Simulation summary

GGA-PBEsol predicts that ScHf4N5 (space group I4/m) (-2% uniaxial strain along [110]) has a volume of 11.1 Å^3/atom. MACE-MPA-0 (machine-learned potential) gives NiPtSi (space group I$\bar{4}$m2) a bulk modulus B of 173 GPa. PET-OMAD-S (machine-learned potential) predicts that AsSiV$_6$ (space group Pm$\bar{3}$) (uniaxial strain ε = -0.5% along [001]) has a ΔE vs. the undeformed cell of 0.252 meV per atom and a σ$_{uniaxial}$ (tensile > 0) of -1.317 GPa. SCAN gives tetragonal BaCaSn$_2$O$_6$ (space group P4/mmm) (remark: doubtful) a hole effective mass (harmonic mean over directions) of 1.043 m_0. r²SCAN predicts that LuYZrTa (space group Pmm2) (-0.75% biaxial strain in the (001) plane) has a volume of 24.5 Å^3/atom. r²SCAN predicts that B20 GeRu (space group P2$_1$3) has a unit cell dimension a of 4.857 Å, a volumetric mass density of 10.07 g/cm^3, an average nearest-neighbor distance of 2.451 Å, a shortest Ge–X distance (X in the first shell) of 2.451 Å and a longest Ge–X distance (X = first-shell neighbor) of 2.475 Å. Measurements on it find a = 4.847 Å (X-ray diffraction). HSE predicts that a 2D form of NiO has a net spin moment of 0.00 μB/atom. GGA-PBE gives B20 CoSi (space group P2$_1$3) a bulk modulus B of 219 GPa. As measured, it has a bulk modulus of 207 GPa. GLLB-SC predicts that AlGaHfMoO$_8$ (space group Cm) (ε$_{biax}$ = -1.2% in the (010) plane) has an electron band mass of 2.07 m_0. PET-OMAD-S (machine-learned potential) gives ordered Si$_{0.25}$Ge$_{0.75}$O$_2$ (space group C2) (uniaxial strain ε = -1% along [010]) a ΔE vs. the undeformed cell of 0.183 meV per atom and a σ$_{uniaxial}$ (tensile > 0) of -0.381 GPa. GGA-PBEsol gives CdHgSSe (space group R3m) (uniaxial strain ε = -0.5% along [0001]) a ΔE vs. the undeformed cell of 0.162 meV per atom and a σ$_{uniaxial}$ (tensile > 0) of -0.310 GPa. GGA-PBE gives ordered Zr$_{0.5}$Ti$_{0.5}$O$_2$ (space group Pmmn) (remark: doubtful: it includes the strain energy of another functional's geometry) a formation energy of -3.10 eV atom⁻¹. Experimentally, ZrTiO4 (alloy, Pbcn) has a formation enthalpy of -2024 kJ/mol, or -3.497 eV/atom (298 K, oxide-melt solution calorimetry). mBJ predicts that Li2MnV3O8 (space group R3m) (at 4 GPa) has a net spin moment of 0.57 μB/atom. GGA-PBE gives Pb2ZrTiO6 (space group Pmm2) a volume of 14.3 Å^3/atom. GFN1-xTB (tight binding) predicts that O$_2$Ti(B) (under 6 GPa pressure) has a volume of 10.2 Å^3/atom. In the lab, TiO2 (P42/mnm) at ambient pressure shows a volume of 10.41 Å³/atom (diffraction). r²SCAN predicts that Al$_4$C$_4$Zr (space group P$\bar{3}$m1) (under 8 GPa pressure) has a density of states within about 0.4 eV of the Fermi energy of 0.106 states/eV per atom.